* Mo1 Pd3 Ti4 (space group P4/mmm): WC DOS near E_F (about ±0.2 eV) 1.198 states/eV per atom
* Ti3STe5 (space group P3m1): r²SCAN+rVV10 DOS near E_F (about ±0.2 eV) 0.416 states/eV per atom, G_VRH 20.24 GPa, Young's modulus (Voigt–Reuss–Hill average) 49.79 GPa, elastic constant C11 90.79 GPa, elastic constant C12 22.63 GPa, elastic constant C13 12.54 GPa
* Co3 Cu1 W2 (space group R-3m): DFT-r2SCAN (remark: doubtful: the cells may be in different spin or electronic states, so their differences needn't come from the stated change) DOS near E_F (about ±0.2 eV) 0.853 states/eV per atom, G_VRH 104.6 GPa, Young's modulus (Voigt–Reuss–Hill average) 275.8 GPa, elastic constant C11 432.0 GPa, elastic constant C12 190.1 GPa, elastic constant C13 162.1 GPa
* Al4 Sr1 Y1 (space group F-43m), biaxial ε_∥ = +1%, (110) plane: DFT-r2SCAN DOS near E_F (about ±0.2 eV) 0.541 states/eV per atom, elastic strain energy 1.928 meV per atom, ⟨σ_∥⟩ (tension positive) 1.398 GPa
* Al2 Co1 Ru1 (space group Cmmm): DFT-PBEsol DOS near E_F (about ±0.2 eV) 0.641 states/eV per atom, G_VRH 118.2 GPa, Young's modulus (Voigt–Reuss–Hill average) 297.2 GPa, polycrystalline Poisson's ratio ν (Hill average) 0.258, speed of sound (longitudinal, polycrystalline) 7.080 km s⁻¹, shear sound speed (polycrystalline) 4.045 km s⁻¹
* RhAl2 (space group Cmcm): DFT-HSE06 DOS near E_F (about ±0.2 eV) 0.211 states/eV per atom
* CoInSi (space group P21/m): DFT-r2SCAN DOS near E_F (about ±0.2 eV) 0.517 states/eV per atom
* 1T-NbSe2 (space group P-3m1), -0.75% uniaxial strain along [1-100]: GFN1-xTB (tight binding) DOS near E_F (about ±0.2 eV) 1.206 states/eV per atom, average Fermi velocity 2.072 10⁵ m/s
* Ga1 In1 Sr1 Zn2 (space group Imm2): r²SCAN+SOC DOS near E_F (about ±0.2 eV) 0.324 states/eV per atom
* Au1 Pt1 Ti2 (space group P4/mmm), cell parameters taken from Ti2PtPd: DFT-PBEsol DOS near E_F (about ±0.2 eV) 1.109 states/eV per atom, average Fermi velocity 3.916 10⁵ m/s, largest atomic spin magnetic moment 0.000 Bohr magnetons, orientationally averaged unscreened plasma frequency 6.044 eV, Drude plasma frequency for light polarized in the basal plane 6.014 eV, ħω_p,c 6.102 eV
* Si6 Ti1 W1 Zr1 (space group P2): MS-PBEl DOS near E_F (about ±0.2 eV) 0.249 states/eV per atom
* Al1 Hf1 Pd2 (space group P6_3/mmc): HISS DOS near E_F (about ±0.2 eV) 0.389 states/eV per atom
* Hf4 O2 Sn1 Zn1 (space group P-6m2): DFT-HSE06 DOS near E_F (about ±0.2 eV) 0.484 states/eV per atom
* Fe2 O5 Sr3 (space group Immm), pressurized to 2 GPa: DFT-r2SCAN DOS near E_F (about ±0.2 eV) 0.218 states/eV per atom, spin polarization P close to the Fermi level -65.85 %, largest atomic spin magnetic moment 3.224 Bohr magnetons; vs measured: Fe2 O5 Sr3 (Immm): ordered moment 2.76 μB (for Fe, at 1.4 K, by neutron diffraction, on a powder)
* C1 La1 Mo2 Si2 (space group P4/mmm): PBEsol+SOC DOS near E_F (about ±0.2 eV) 0.508 states/eV per atom
* Ag2 Ba1 Si2 (space group I4/mmm), biaxial ε_∥ = +2%, (110) plane: DFT-HSE06 DOS near E_F (about ±0.2 eV) 0.311 states/eV per atom, elastic strain energy 7.198 meV per atom, ⟨σ_∥⟩ (tension positive) 2.456 GPa